DFT results

formula, space group, case, expt., method, remark, result
MgSn4ZnO6, Cm, -, -, rVV10, -, volume 18.4 Å³ per atom
PdPtNi2Si2, #11, -, -, r²SCAN, -, calculated band gap 0.00 eV
ScAgSe2, #160, "As_Se (6-fold site), 1-in-14 replacement", -, r2SCAN+D3(BJ)-ATM+SOC, doubtful: it includes the strain energy of another functional's geometry, substitution energy 1.84 eV
Ti2TaFe, #123, "(110) slab, 8.4-Å-thick slab", -, GGA-PBEsol, -, surface energy 2.36 J/m²
MgPt2Ni, #139, -, -, GGA-PBEsol, -, longitudinal speed of sound in a polycrystal 4.536 km/s; transverse speed of sound in a polycrystal 2.336 km/s; elastic Debye temperature 323.0 K
BaSr3Cu2, C2/m, -, -, HSE, -, density of states within about 0.4 eV of the Fermi level 0.722 states/eV per atom
H3GaNF3, #5, "Zn_Ga, 1-in-6 replacement", -, HLE16, -, net spin moment of the cell 1 μB; largest spin moment on one atom 0.510 μB
HfVGa, #74, -, -, r²SCAN, -, lattice constant a 4.999 Å; lattice constant b 5.264 Å; lattice constant c 7.477 Å
Hf3Ti2S4Se6, #8, -, -, HSE06+D3(BJ), doubtful: it includes the strain energy of another functional's geometry, formation energy -1.54 eV per atom
AgCuNiSn, P21/m, "(010) surface, 8.6 Å film", -, r²SCAN, -, work function 4.60 eV
La4Sc, #139, -, -, HSE, -, calculated band gap 0.00 eV
BaCuSb, P63/mmc, "(11-20) surface, 6.8 Å film", -, N12-SX, -, calculated band gap 1.00 eV
NaTl2CrCl6, #164, "(11-20) slab, 13.8-Å-thick slab", -, GGA-PBEsol, -, ionization potential 6.03 eV
UCu2P2O10, #12, "Se_O (site 4 of 4), 1-in-20 replacement", -, PBEsol+U, -, net spin moment of the cell 0.000 μB; largest spin moment on one atom 0.706 μB
CaPt3P, #6, -, -, optB88-vdW, -, density of states within about 0.4 eV of the Fermi level 0.457 states/eV per atom
CaSc4Pd5, P4/mmm, -, -, HSE, -, calculated band gap 0.00 eV
PdV2Te6, C2/m, "sheet, 1 layer", -, HSE06+D3(BJ), -, calculated band gap 0.00 eV
RbBeCl3, #12, "Cl_i[0], 30 atoms per supercell", -, GGA-PBEsol, -, net spin moment of the cell 1 μB; largest spin moment on one atom 0.322 μB
In4GaAs3Sb2, #8, "(010) slab, 4.4-Å-thick slab", -, r²SCAN, -, ionization potential 5.20 eV
CuInTe2 (copper indium ditelluride), #31, "(100) slab, 6.6-Å-thick slab", -, PET-OMat-S+D3(BJ) (machine-learned potential), -, surface energy 0.48 J/m²
YCuS2, P212121, -, YCuS2 (Pnma): volume = 21.06 Å³/atom (diffraction), PET-OMat-S (machine-learned potential), -, volume 20.1 Å³ per atom
Zr5S2, C2/c, -, -, HSE, doubtful: it includes the strain energy of another functional's geometry, formation energy -1.02 eV per atom
NbRu5, #65, -, -, PET-OMat-S (machine-learned potential), -, lowest optical phonon at the zone centre (negative if imaginary) 102.3 cm⁻¹
MgIr2Sn2, P-3m1, "(10-10) surface, 11.6 Å film", -, HSE, doubtful: it includes the strain energy of another functional's geometry, surface energy 1.59 J/m²